Calculated properties

Calculations on SrIn$_2$ (P6$_3$/mmc) with GGA-PBEsol yield an energy of formation of -0.51 eV per atom.
Calculations on SrSi$_2$ (strontium disilicide) (R$\bar{3}$m) with r²SCAN yield an energy of formation of -0.37 eV per atom. In experiments on SrSi2 (I41/amd), the formation enthalpy is -120.9 kJ/mol (298 K, Knudsen effusion mass spectrometry and weight loss).
With GGA-PBE, we obtain for pyrite iron(II) disulfide (Pa$\bar{3}$) an energy of formation of -0.52 eV per atom. In the lab, FeS2 (Pa-3) shows a formation enthalpy of -178.2 kJ/mol, or -0.6156 eV/atom.
Calculations on HfMoSi (P3m1) with GGA-PBE yield an energy of formation of -0.10 eV per atom.
With r²SCAN, we obtain for RuMo$_3$N$_4$ (P$\bar{6}$m2) an energy of formation of -0.14 eV per atom.
With PET-MAD-S 1.6+D3(BJ) (machine-learned potential), we obtain for MgZnSe2 (P3m1) an energy of formation of -1.14 eV per atom.
With GGA-PBEsol, we obtain for AuIn$_2$Sn (P$\bar{6}$m2) an energy of formation of -0.05 eV per atom.
With PET-OMAD-S (machine-learned potential), we obtain for L12 HfRh$_3$ an energy of formation of -0.75 eV per atom.
With SevenNet-0 (machine-learned potential), we obtain for A15 Nb3Os (Pm-3n) an energy of formation of -0.26 eV per atom.
With RPBE, we obtain for Hf$_2$TiNbN$_4$ (I$\bar{4}$m2) an energy of formation of -1.35 eV per atom.
With PET-OMat-S (machine-learned potential), we obtain for CsAu3S2 (P-3m1) an energy of formation of -0.54 eV per atom.
With PET-OMAD-S (machine-learned potential), we obtain for WZrTi2N2 (Amm2) an energy of formation of -1.18 eV per atom.
With r²SCAN, we obtain for TaVC$_2$ (R3m) an energy of formation of -0.13 eV per atom.
Calculations on AgZn2 (I4/mcm) with r²SCAN yield an energy of formation of 0.16 eV per atom.
Calculations on NbIrCo$_2$ (P4/mmm) with r²SCAN (remark: doubtful: it includes the strain energy of another functional's geometry) yield an energy of formation of -0.24 eV per atom.
Calculations on CdBeSSe (P3m1) with PET-OMat-S (machine-learned potential) yield an energy of formation of -0.68 eV per atom.
Calculations on half-Heusler HfPtGe with r²SCAN yield an energy of formation of -1.09 eV per atom.
Calculations on Ta$_3$HfC$_4$ (P4/mmm) with GGA-PBE yield an energy of formation of -0.75 eV per atom.
Calculations on LiMgAs (F-43m) with GGA-PBEsol yield an energy of formation of -0.73 eV per atom.
With PET-OMAD-S (machine-learned potential), we obtain for In2PSb (P3m1) an energy of formation of -0.08 eV per atom.
Calculations on HfTiN2 (P4/mmm) (1 + 1 superlattice) with GGA-PBEsol yield an energy of formation of -1.86 eV per atom.
With GGA-PBE, we obtain for CaAg$_3$ (Pm$\bar{3}$m) an energy of formation of -0.15 eV per atom.
Calculations on Ba4Te3S (Pm-3m) with GGA-PBEsol yield an energy of formation of -1.82 eV per atom.
With GGA-PBEsol, we obtain for NaAs$_3$ (R$\bar{3}$m) an energy of formation of 0.38 eV per atom.